DFT results

crystal  space group  case  method  remark  result  measured
NaFe3O5  No. 58  -  r2SCAN+U  -  largest local moment 3.94 Bohr magnetons; μ_0M_s 0.00 T; energy advantage of parallel spin alignment over the best alternative arrangement -188 meV per magnetic atom  -
Ca3Mg2Ni13  No. 166  -  DFT (r2SCAN)  -  bulk modulus 120 GPa  -
HfNbInC (20-21) surface  No. 186  -  DFT (r2SCAN)  -  surface energy σ 1.96 J/m^2  -
In2BiAs  I-42d  -  r2SCAN+rVV10  -  bulk modulus 48 GPa  -
SrCu2O2  No. 141  -  DFT (PBEsol)  -  modulus of elasticity in shear 29 GPa; Young modulus 78 GPa  -
perovskite YVO3  No. 62  -  hybrid DFT (HSE06)  -  E_f -3.28 eV atom⁻¹  -
Cu3AsTe4  I-42m  (102) surface  r2SCAN+rVV10  -  work function Φ 5.14 eV  -
sulvanite-type Cu3TaSe4  No. 215  -  HSE06 with spin-orbit coupling  -  calculated band gap 2.38 eV  band gap 2.43 eV (powder, optical absorption)
La3PbBiBr2  No. 156  nonmagnetic calculation  r2SCAN+rVV10  -  E_f -1.48 eV atom⁻¹  -
KClO2  No. 63  -  DFT (r2SCAN)  -  total magnetic moment per atom 0.00 μB per atom  -
humboldtine (FeC2O4·2H2O)  -  -  r2SCAN+rVV10  -  ρ 2.54 g cm⁻³; formation energy ΔE_cp relative to the most competing phases 46 meV atom⁻¹; crystal binding energy relative to isolated atoms 4.78 eV atom⁻¹  -
InAl2P3  No. 9  -  DFT (r2SCAN)  -  E_f -0.62 eV atom⁻¹  -
Mn5Al  P-3m1  -  DFT (r2SCAN)  -  E_f -0.12 eV atom⁻¹  -
TeBr  No. 12  scheme: MBD-FI, parts: chains  the tool for HSE06 with many-body dispersion  -  inter-chain binding energy per unit length from dispersion-uncorrected HSE06 -18 meV/Å  -
MgCuAs  No. 129  -  DFT (r2SCAN)  -  bulk modulus 87 GPa  -
AlB2-type YB2  -  -  DFT (r2SCAN)  -  cell volume per atom 12.2 Å³ per atom  volume 12.12 Å³/atom (diffraction)
Ge3Se2S  No. 156  -  r2SCAN+rVV10  -  ρ 5.11 g cm⁻³; formation energy ΔE_cp relative to the most competing phases 73 meV atom⁻¹; crystal binding energy relative to isolated atoms 3.63 eV atom⁻¹  -
Cu5Cr2O10  No. 2  -  r2SCAN+U  not an altermagnet  maximum spin polarization of the current over all directions 0.00 %; maximum altermagnetic spin splitting 0.00 eV; avg. altermagnetic splitting ΔE_avg 0.000 eV  -
OsAl2  I4/mmm  (105) surface  DFT (r2SCAN)  -  surface energy σ 2.31 J/m^2  -
KYBeF6  P21/m  gap: G0W0  the Bethe-Salpeter equation (on r2SCAN's bands)  -  BSE binding energy of the lowest singlet exciton 2.550 eV; splitting between the lowest singlet and the lowest bright exciton 335 meV; splitting between the lowest singlet and the first non-dark singlet 335 meV; first bright exciton's total oscillator strength 0.25 per nm³; lowest bright exciton oscillator strength for optimally polarised light 0.7 per nm³; singlet–triplet energy gap ΔE_ST 117.0 meV  -
Si2BP  I-42d  (114) surface  DFT (r2SCAN)  may be polar  surface energy σ 1.76 J/m^2  -
Li2S  No. 194  -  hybrid DFT (HSE06)  -  calculated minimum vertical gap between the valence and conduction bands 4.67 eV  -
Ni2HfSi  No. 194  -  DFT (r2SCAN)  -  ρ 10.00 g cm⁻³; formation energy ΔE_cp relative to the most competing phases 40 meV atom⁻¹; crystal binding energy relative to isolated atoms 5.86 eV atom⁻¹; D(E_F) 0.65 per eV per atom  -
AgO  P42/mmc  -  DFT (r2SCAN)  -  cell volume per atom 14.5 Å³ per atom  AgO (C2/c): volume 13.33 Å³/atom (diffraction)
Sc2IrIn8  P4/mmm  (113) surface  DFT (r2SCAN)  -  work function Φ 4.19 eV  -
NiAu7  No. 225  -  DFT (r2SCAN)  -  E_f 0.08 eV atom⁻¹  -
Mg3Te2S  No. 156  -  G0W0 with spin-orbit coupling  -  calculated band gap 3.20 eV  -
C4H4N8  No. 14  -  DFT (r2SCAN)  -  cell volume per atom 10.5 Å³ per atom  volume 10.52 Å³/atom (293 K, diffraction)
cubic spinel Zn2GeO4 (211) surface  -  -  DFT (r2SCAN)  -  surface energy σ 1.31 J/m^2  -
Ba3Mn2O8  No. 166  -  DFT (r2SCAN)  -  E_f -2.56 eV atom⁻¹  -
Na2Ni3O5  P-1  -  r2SCAN+U  -  ρ 5.24 g cm⁻³; formation energy ΔE_cp relative to the most competing phases 11 meV atom⁻¹  -
BaP3  No. 12  -  DFT (r2SCAN)  -  calculated band gap 0.82 eV  -